Formula	Symmetry	System	Functional	Remark	Result	measured
GaYN2	No. 115	at a pressure of 7.5 GPa	PBEsol	without LO-TO splitting	top zone-centre optical mode 635 cm⁻¹	-
AlB2-type ZrB2	P6/mmm	-0.5% biaxial strain in the (10-10) plane	MACE-MPA-0 (machine-learned potential)	-	cell volume per atom 10.4 Å³ per atom	unstrained ZrB2 (P6/mmm): volume = 10.18 Å³/atom (diffraction)
cubic sodium sulfide	-	at a pressure of 4 GPa	PBEsol	-	computed direct gap Eg,dir 2.797 eV	-
ZrHfSi2O8	No. 119	-	PBEsol	-	calculated density 5.811 g/cm^3; nearest-neighbor distance averaged over all atoms 1.713 angstrom; a 6.590 angstrom; unit-cell edge length c 5.973 angstrom; average distance between Hf and its 8 nearest neighbours 2.179 angstrom; average distance between Zr and its 8 nearest neighbours 2.194 angstrom	-